First-principles data

With HSE, we obtain for Sc2GaAl3N6 in P3m1 a theoretical energy band gap of 2.23 eV.
With HISS, we obtain for Al₂SSe₃Sn₂ in Fmm2 a theoretical energy band gap of 0.00 eV.
With HSE, we obtain for Be₃Se₄Sn₃Te₂ in P3m1 a theoretical energy band gap of 0.35 eV.
Calculations on GeLi₂Se₃ in Imm2 ((001) plane strained biaxially by +1%) with r²SCAN yield a theoretical energy band gap of 0.94 eV.
With vdW-DF-cx, we obtain for intermetallic AlIr₂Sn₂ in P3̄m1 a theoretical energy band gap of 0.00 eV.
With MS-PBEl, we obtain for intermetallic Mg₂InSc₃Cu₆ in Immm a theoretical energy band gap of 0.00 eV.
With SOGGA, we obtain for Br₃Cl₃Cs₂Pb₂ in Cm a theoretical energy band gap of 2.88 eV. In the lab, CsPbBr1.5Cl1.5 (alloy, Pnma) shows a band gap of 2.72 eV.
With HSE, we obtain for intermetallic Ir₃Sn₂Pb in R32 a theoretical energy band gap of 0.00 eV.
Calculations on Al₂BaO₇Sb₂ in R32 with TPSSh yield a theoretical energy band gap of 4.16 eV.
Calculations on InSiS3 in C2/m with LDA yield a theoretical energy band gap of 1.43 eV.
Calculations on Ru2CuAl in P4/mmm with MS-PBEl yield a theoretical energy band gap of 0.00 eV.
Calculations on Ba₂LaTaO₆ (barium lanthanum tantalum oxide) in R3̄ (+1.6% uniaxial strain parallel to [11̄00]) with ωB97X (remark: doubtful: the cells may differ in a second way, such as a distortion that only some of them made, so their differences needn't come from the stated change) yield a theoretical energy band gap of 10.19 eV.